Simulation summary

Mg3In2P4 in P-42c / DFT-r2SCAN / atomic volume: 23.6 A^3/atom
Ti5N6 in C2/m / DFT-r2SCAN / atomic volume: 10.1 A^3/atom
In3GaN4 in P6_3mc / HSE06+D3 / atomic volume: 14.0 A^3/atom
Ga7Ge9Te8 in R3m / optB86b-vdW / atomic volume: 28.2 A^3/atom
Bi2Zn3S6 in I-43m / r2SCAN+rVV10 / atomic volume: 25.4 A^3/atom
MgZn7Ge4O16 in P2 / DFT-r2SCAN / atomic volume: 10.3 A^3/atom
MgPd2Zn2 in P-3m1 / DFT-HSE06 / atomic volume: 17.0 A^3/atom
Fe3Pt2Al in P2/m / DFT-r2SCAN / atomic volume: 13.5 A^3/atom
LaZn3As3 in P-3m1 / DFT-r2SCAN / atomic volume: 22.5 A^3/atom [observed: LaZn3As3 (Pnma): volume 21.41 Å³/atom (296 K, diffraction)]
CuNi4O5 in C2/m / r2SCAN+U / atomic volume: 9.2 A^3/atom
CoAl3O6 in R-3 / DFT-r2SCAN / atomic volume: 8.5 A^3/atom
Ge2VO6 in C2/c / r2SCAN+U / atomic volume: 12.6 A^3/atom